Computed values

1. LaYAl2O6 [I-42m]: HSE06@PBE theoretical band gap 5.5 eV
2. ordered Ba0.5Sr0.5ZrO3 [Amm2], biaxially strained by +1.5% in the (001) plane: PBE theoretical smallest direct gap 3.419 eV
3. ordered In0.75Ga0.25Te [I-42m]: PET-MAD-S 1.6 (machine-learned potential) lowest optical phonon at the zone centre (negative if imaginary) -32.49 cm⁻¹
4. ordered Zr0.25Ti0.75O2 [C222], uniaxially strained by +1.5% along [001]: LDA theoretical smallest direct gap 2.080 eV
5. RuCoBr6 [P-31m]: PBE+D3(BJ) density 5.139 g/cm³, mean distance to the nearest neighbour 2.425 Å, lattice constant a 6.371 Å, lattice constant c 5.878 Å, mean distance from the Co site to its 6 nearest neighbours 2.415 Å
6. Cd3SSeTe [P3m1], +3% biaxial strain in (0001), no Poisson relaxation: PBEsol0 theoretical smallest direct gap 1.159 eV
7. chalcopyrite CGSe, under an applied pressure of 4 GPa: PBEsol change in volume -4.878 %
8. arsenic(III) selenide (As2Se3) [C2/m]: r2SCAN+rVV10 volume 24 Å³/atom [experimental value: volume = 23.13 Å³/atom (diffraction)]
9. K3CoGe4 [Pmmn]: PBE volume 30 Å³/atom
10. GeBiSbTe4 [I-4m2]: MACE-MPA-0 (machine-learned potential) formation energy -0.1 eV/atom
11. Lu2Ge2O5 [P-3m1], under an applied pressure of 6 GPa: PBE (remark: doubtful) volume 13 Å³/atom
12. Sn2ZrTiO6 [R3m]: rSCAN (remark: doubtful: it includes the strain energy of another functional's geometry) energy relative to the P4/mmm structure -152.6 meV/atom
13. ordered Si0.5Ge0.25Sn0.25 [Cm], uniaxially strained by -1.2% along [100]: GFN1-xTB (tight binding) energy relative to the unstrained cell 0.968 meV/atom, uniaxial stress, positive in tension -1.016 GPa
14. ordered SnS0.25Se1.25Te0.5 [P3m1], biaxially strained by +1% in the (0001) plane: PBE+D3 (remark: doubtful) energy relative to the unstrained cell 1.420 meV/atom
15. AgNiCuAl [P4mm]: LAK theoretical band gap 0.0 eV
16. titanium (Ti) [Im-3m], under an applied pressure of 5 GPa: r²SCAN volume 16 Å³/atom [experimental value: Ti (Im-3m) at ambient pressure: volume = 17.68 Å³/atom (298 K, diffraction)]
17. GeBi2Te4 [I-4m2]: PET-MAD-S 1.6 (machine-learned potential) volume 34 Å³/atom [experimental value: GeBi2Te4 (R-3m): volume = 29.61 Å³/atom (diffraction)]
18. TaTi3Si3Ge [Pmm2]: MACE-MPA-0 (machine-learned potential) formation energy -0.4 eV/atom
19. Nb2Mn4FeCo [P1]: PBE volume 13 Å³/atom
20. ordered Sb2Se1.5Te1.5, 2D slab, +4.5% in-plane biaxial strain: LAK (remark: doubtful) electron affinity 4.5 eV
21. cupric sulfide (CuS) [P42/mmc], biaxially strained by +1% in the (001) plane: PBEsol (remark: doubtful) strain normal to the (001) plane -0.772 %
22. Pt4PbBi2Sb [Pmm2], biaxially strained by +3% in the (001) plane: SevenNet-l3i5 (machine-learned potential) volume 23 Å³/atom
23. PbNi3SnS2 [R-3m], +2.4% biaxial strain in the (0001) plane: rSCAN density of states within about 0.2 eV of the Fermi level 0.486 states/eV per atom
24. 3R-indium(II) selenide, uniaxially strained by -1.6% along [11-20]: HSE06+D3(BJ)-ATM (remark: doubtful: it includes the strain energy of another functional's geometry) energy relative to the unstrained cell -0.484 meV/atom